DFT results

GeSi3O8 (Cmmm) by r²SCAN0 -> calculated max. energy gap near E_F 6.789 eV, calculated energy gap between occupied and unoccupied states 6.789 eV
WO3 (Cmcm), fluorine-for-oxygen substitution (next to 2 W), F doping level: 16.7% by r²SCAN -> calculated max. energy gap near E_F 1.171 eV, calculated energy gap between occupied and unoccupied states 0.000 eV [experiment: undoped WO3 (phase not stated): band gap 2.8 eV (indirect, approximate)]
HfZrO4 (Cmmm), neutral vacant zirconium site, simulation box of 24 atoms by GGA-PBE (remark: doubtful) -> calculated max. energy gap near E_F 3.623 eV
GaBAsSb (R3m) by HSE06@PBE -> calculated max. energy gap near E_F 1.257 eV, calculated energy gap between occupied and unoccupied states 1.257 eV
Na2Cu2TeO6 (C2/m), neutral interstitial hydrogen atom, simulation box of 33 atoms by PBEsol0 (remark: doubtful) -> calculated max. energy gap near E_F 2.034 eV
Cd2SeTe (R3m) by r²SCANh -> calculated max. energy gap near E_F 1.224 eV, calculated energy gap between occupied and unoccupied states 1.224 eV
Ge5Si (P3m1), aluminum-for-silicon substitution, substituted fraction x = 1/4 by DFT-LDA -> calculated max. energy gap near E_F 0.319 eV, calculated energy gap between occupied and unoccupied states 0.000 eV
AlBN2 (P3m1), silicon-for-boron substitution, substituted fraction x = 1/9 by GGA-PBEsol -> calculated max. energy gap near E_F 2.821 eV, calculated energy gap between occupied and unoccupied states 0.000 eV
GeSi5N8 (R-3m), In substituting for Ge, 1 in 4 by DFT-LDA -> calculated max. energy gap near E_F 2.158 eV, calculated energy gap between occupied and unoccupied states 0.000 eV
CdZn2Te3 (P3m1) by r²SCAN -> calculated max. energy gap near E_F 1.342 eV, calculated energy gap between occupied and unoccupied states 1.342 eV
Ga4As3P (P-43m) by HSE06@PBE -> calculated max. energy gap near E_F 1.209 eV, calculated energy gap between occupied and unoccupied states 1.209 eV [experiment: Ga4As3P (alloy, F-43m): band gap 1.72 eV (film, photoluminescence)]
Zn5S4Se (I-4), neutral selenium-on-sulfur antisite, simulation box of 30 atoms by GGA-PBE -> calculated max. energy gap near E_F 1.789 eV, calculated energy gap between occupied and unoccupied states 1.789 eV
rutile SnO2, neutral vacant oxygen site, simulation box of 24 atoms by PBE0@PBE -> calculated max. energy gap near E_F 2.475 eV, calculated energy gap between occupied and unoccupied states 2.475 eV [experiment: undoped SnO2 (P42/mnm): band gap 3.5 eV (approximate)]
In2GaAlAs4 (Pmm2) by HSE06@PBE -> calculated max. energy gap near E_F 0.924 eV, calculated energy gap between occupied and unoccupied states 0.924 eV
LaCuOSe (P4/nmm), strontium-for-lanthanum substitution, Sr doping level: 25% by r²SCAN -> calculated max. energy gap near E_F 2.086 eV, calculated energy gap between occupied and unoccupied states 0.000 eV [experiment: undoped LaCuOSe (P4/nmm): band gap 2.8 eV (direct)]
LiHS (Pmc21) by r²SCAN -> calculated max. energy gap near E_F 4.011 eV, calculated energy gap between occupied and unoccupied states 4.011 eV
Ge3Si3N8 (P-6), sulfur-for-nitrogen substitution (next to 3 Ge), substituted fraction x = 1/16 by r²SCAN+D3(BJ) -> calculated max. energy gap near E_F 2.433 eV, calculated energy gap between occupied and unoccupied states 0.000 eV
Si7Ge (Cm), neutral Ge vacancy, 32-atom cell by HSE06@PBE (remark: doubtful: the cell, or its vacuum, may be too small for this result) -> calculated max. energy gap near E_F 0.783 eV, calculated energy gap between occupied and unoccupied states 0.783 eV
rutile NiF2 (P42/mnm) by PBEsol+U -> calculated max. energy gap near E_F 4.027 eV, calculated energy gap between occupied and unoccupied states 4.027 eV [experiment: band gap 9.0 eV]
corundum (Al2O3) by r²SCAN -> calculated max. energy gap near E_F 6.734 eV, calculated energy gap between occupied and unoccupied states 6.734 eV [experiment: band gap 9.0 eV (α (corundum), approximate value)]
Ga4Te3Se (P3m1) by DFT-LDA -> calculated max. energy gap near E_F 0.332 eV, calculated energy gap between occupied and unoccupied states 0.332 eV
Sn4Se5S3 (Cm) by vdW-DF2 -> calculated max. energy gap near E_F 0.401 eV, calculated energy gap between occupied and unoccupied states 0.401 eV
cubic perovskite CsCdBr3 (Pm-3m), gold-for-cadmium substitution, Au doping level: 25% by r²SCAN+rVV10 -> calculated max. energy gap near E_F 0.337 eV, calculated energy gap between occupied and unoccupied states 0.208 eV [experiment: undoped CsCdBr3 (P63/mmc): optical gap 4.1 eV (experimental value quoted from earlier work)]
cubic BaZrO3 (Pm-3m), indium-for-zirconium substitution, substituted fraction x = 1/8 by DFT-LDA (remark: doubtful) -> calculated max. energy gap near E_F 3.255 eV [experiment: undoped BaZrO3 (cubic perovskite, Pm-3m): band gap 5.3 eV]